## LiRuY2 (space group Fm-3m)
SevenNet-l3i5 (machine-learned potential) results
volume per atom: 21.2 A^3/atom

## HfO6Pb2Ti (space group Amm2)
DFT (PBE) results
volume per atom: 14.0 A^3/atom

## AsCd2MgP (space group P3m1), uniaxial strain ∥ [11-20]: +3.6%
PBE+D3(BJ) results
volume per atom: 21.2 A^3/atom

## Co9MoTa2 (space group R3m), -1.6% isotropic strain within the (0001) plane
EAM (force field) results
volume per atom: 12.0 A^3/atom

## Co8Ta3Ti (space group P3m1)
EAM (force field) results
volume per atom: 13.0 A^3/atom

## PtPd2NiSi4 (space group Pm)
PET-OMat-S (machine-learned potential) results
volume per atom: 14.4 A^3/atom

## Cs3YBr6 (space group Fm-3m), at 6 GPa
PET-OMAD-S+D3(BJ) (machine-learned potential) results
volume per atom: 34.6 A^3/atom

## β-quartz silicon(IV) oxide
DFT-LDA results
volume per atom: 13.4 A^3/atom
measured: volume = 13.23 Å³/atom (diffraction)

## LiGaSe2 (space group Ama2)
DFT (PBE) results
volume per atom: 24.1 A^3/atom
measured: LiGaSe2 (Pna21): volume = 22.98 Å³/atom (diffraction)

## Sb2O3 (antimony sesquioxide) (space group Pccn), +0.5% isotropic strain within the (010) plane
MACE-MPA-0 (machine-learned potential) results
volume per atom: 19.0 A^3/atom
measured: unstrained Sb2O3 (Pccn): volume = 16.50 Å³/atom (diffraction)

## wurtzite ZnS (space group P63mc), -0.8% biaxial strain in the (0001) plane
PET-OMat-S (machine-learned potential) results
volume per atom: 20.0 A^3/atom
measured: unstrained ZnS (P63mc): volume = 19.81 Å³/atom (diffraction)

## tetragonal lead(II) titanate (space group P4mm), uniaxial strain ∥ [001]: -0.8%
PW91 results
volume per atom: 13.9 A^3/atom
measured: unstrained PbTiO3 (P4mm): volume = 12.68 Å³/atom (298 K, diffraction)

## Ni3Ag3Sn2 (space group Pm)
DFT (PBEsol) results
volume per atom: 16.8 A^3/atom

## Hf2O6Sn (space group P-3m1)
MACE-MPA-0 (machine-learned potential) results
volume per atom: 11.0 A^3/atom

## In2Si2O7 (space group C2/m), +2% biaxial strain in the (001) plane
DFT (PBEsol) results
volume per atom: 12.3 A^3/atom
measured: unstrained In2Si2O7 (C2/m): volume = 11.89 Å³/atom (300 K, diffraction)

## ZrVSiGe (space group Pmm2), -2.4% biaxial strain in the (001) plane
DFT (PBE) results
volume per atom: 16.4 A^3/atom

## α-Ti (space group P63/mmc)
GFN1-xTB (tight binding) results
volume per atom: 18.3 A^3/atom
measured: volume = 17.64 Å³/atom (diffraction)

## AlN4Sc3 (space group R-3m)
TPSS results
volume per atom: 10.7 A^3/atom

## CHf2Si (space group Pmmn)
PET-MAD-S 1.6 (machine-learned potential) results
volume per atom: 15.6 A^3/atom

## Mo2W5 (space group I4/mmm), +2.4% isotropic strain within the (001) plane
EAM (force field) results
volume per atom: 16.4 A^3/atom

## YBiGa2O6 (space group R3)
BLYP results
volume per atom: 12.9 A^3/atom

## AlGaInN4Sc (space group P1), P1-ordered, unlike-pair fraction 56%
DFT (PBE) results
volume per atom: 13.1 A^3/atom

## CdCePd (space group P-62m)
PET-OMat-S (machine-learned potential) results
volume per atom: 23.1 A^3/atom

## Si2CSn (space group Pmm2), at 2.5 GPa
optB88-vdW results
volume per atom: 17.4 A^3/atom